DFT results

1. Cd2OS (space group P3m1): PBEsol+D3(BJ) frequency of the lowest Γ-point optical mode (negative values denote imaginary frequencies) 32.02 1/cm
2. Li2O (space group No. 136), -3.6% equibiaxial strain in (110), other strain components zero: DFT-PBEsol (remark: without LO-TO splitting) highest phonon wavenumber at q = 0 (without LO–TO splitting) 775 1/cm; vs experimental value: unstrained Li2O (antifluorite, Fm-3m): highest zone-centre phonon = 520 cm⁻¹ (powder, Raman spectroscopy)
3. Mo2PtCu (space group No. 25): DFT-r2SCAN atomic volume 14.4 Å^3/atom
4. SbRh3 (space group Pm-3m), -2.4% biaxial strain in the (001) plane: DFT-PBEsol atomic volume 14.5 Å^3/atom
5. Rb2TaF4 (space group No. 69): PET-OMat-S (machine-learned potential) atomic volume 19.8 Å^3/atom
6. GdTaO4 (space group P2/c), -1% biaxial strain in the (001) plane: DFT-HSE06 (remark: without LO-TO splitting) highest phonon wavenumber at q = 0 (without LO–TO splitting) 828 1/cm
7. RuSi (space group F-43m): r2SCAN-L atomic volume 18.7 Å^3/atom
8. Lu2YBiO6 (space group No. 146), in the unit cell of Lu2BiSbO6: DSH computed E_g 5.57 eV
9. GeIn4STe6 (space group No. 164), in the unit cell of GeSc4STe6: rVV10 computed E_g 0.00 eV
10. Cs2ScAlTe4 (space group No. 5), +3% equibiaxial strain in (001), other strain components zero: rSCAN computed E_g 2.27 eV
11. LiPbN (space group No. 186): r2SCANh computed direct band gap 1.913 eV
12. Nb5Al (space group No. 65): PET-OMat-S (machine-learned potential) atomic volume 17.9 Å^3/atom
13. BaB2GeO6 (space group R-3), -0.75% uniaxial strain along [0001]: DFT-r2SCAN atomic volume 11.7 Å^3/atom
14. Ru4Al7In5 (space group Cm): DFT-PBEsol v_t (polycrystal) 3.124 km s⁻¹, Debye temperature (elastic) 388.1 K
15. Fr2SbIBr4 (space group I4mm): DFT-PBEsol (remark: without LO-TO splitting) highest phonon wavenumber at q = 0 (without LO–TO splitting) 194 1/cm
16. 4H-SnS2: PET-OMat-S+D3(BJ) (machine-learned potential) atomic volume 22.7 Å^3/atom